K4Se4Ti (P-43m) was studied in PET-OMAD-S (machine-learned potential), where its V/N equals 31.9 Å^3/atom.
BePPr3Se4 (P-43m) (at 3 GPa) was studied in DFT (PBEsol), where its V/N equals 25.2 Å^3/atom.
Within SevenNet-l3i5 (machine-learned potential), GeSnSi4N8 (P1) (+2.4% uniaxial strain along [100]) is found to have a V/N of 11.2 Å^3/atom.
Experimentally, MnF2 (P42/mnm) has a volume of 13.11 Å³/atom (diffraction). Within PBE+U, rutile-type manganese difluoride is found to have a V/N of 13.6 Å^3/atom.
Within MACE-MPA-0+D3(BJ) (machine-learned potential), AgAuBr2O8 (R3m) is found to have a V/N of 26.7 Å^3/atom.
Within DFT (PBE), C2SiZr (P3m1) (P3m1 order with 38% unlike pairs) is found to have a V/N of 13.4 Å^3/atom.
Within SevenNet-l3i5 (machine-learned potential), CaCdO8S2 (Amm2) is found to have a V/N of 13.0 Å^3/atom.
Measurements on Sn (I4/mmm) find a volume of 29.51 Å³/atom (diffraction). Within DFT (PBEsol), bct tin (I4/mmm) is found to have a V/N of 26.1 Å^3/atom.
Al2Cu3Pt3 (R-3m) was studied in EAM (force field), where its V/N equals 13.1 Å^3/atom.
Experimentally, TaVO5 (Pnma) has a volume of 16.19 Å³/atom (diffraction). Within PET-OMAD-S (machine-learned potential), TaVO5 (Cmmm) is found to have a V/N of 17.1 Å^3/atom.
Within DFT (PBEsol), RbCuScN2 (P-4m2) (+1% uniaxial strain along [100]) (remark: doubtful) is found to have a V/N of 18.2 Å^3/atom.
Within DFT (PBE), SnSi3 (R3m) is found to have a V/N of 24.1 Å^3/atom.
Experiment gives unstrained Ba3Nb2O8 (R-3m) a volume of 17.29 Å³/atom (diffraction). palmierite-type Ba3Nb2O8 (R-3m) (+1.5% uniaxial strain along [1-100]) was studied in DFT (PBE), where its V/N equals 18.0 Å^3/atom.
Measurements on Sb (Pm-3m) at ambient pressure find a volume of 31.55 Å³/atom (diffraction). Within DFT (LDA), Sb (antimony) (Pm-3m) (at 4 GPa) is found to have a V/N of 26.8 Å^3/atom.
Within PET-OMat-S (machine-learned potential), Co7Fe3Mn2 (Fmmm) is found to have a V/N of 10.5 Å^3/atom.
Within PET-MAD-S 1.6+D3(BJ) (machine-learned potential), In8SSe6Te (Cm) (+1.6% biaxial strain in the (100) plane) is found to have a V/N of 30.2 Å^3/atom.
Within DFT (PBEsol), Mn3Mo3Pt2 (P-6m2) (+0.8% uniaxial strain along [1-100]) is found to have a V/N of 13.6 Å^3/atom.
Within DFT (PBE), BaO9Ru3Sr2 (Cmmm) is found to have a V/N of 12.7 Å^3/atom.
Within DFT (r2SCAN), Cd3Mg3O8Zn2 (Pmm2) (-1.5% biaxial strain in the (001) plane) is found to have a V/N of 10.7 Å^3/atom.
In experiments on unstrained NbN (P-6m2), the volume is 10.44 Å³/atom (diffraction). Within MACE-MPA-0 (machine-learned potential), WC-type niobium mononitride (P-6m2) (-2.4% biaxial strain in the (0001) plane) is found to have a V/N of 10.6 Å^3/atom.
Cu5Nb (P6322) was studied in DFT (PBE), where its V/N equals 13.1 Å^3/atom.
Experiment gives BN (F-43m) a volume of 5.91 Å³/atom (diffraction). wurtzite boron nitride was studied in rev-vdW-DF2, where its V/N equals 5.9 Å^3/atom.
BiIn5PSb3 (R3m) was studied in PET-MAD-S 1.6 (machine-learned potential), where its V/N equals 33.6 Å^3/atom.
SbSeTh (P4/nmm) was studied in DFT (r2SCAN), where its V/N equals 26.9 Å^3/atom.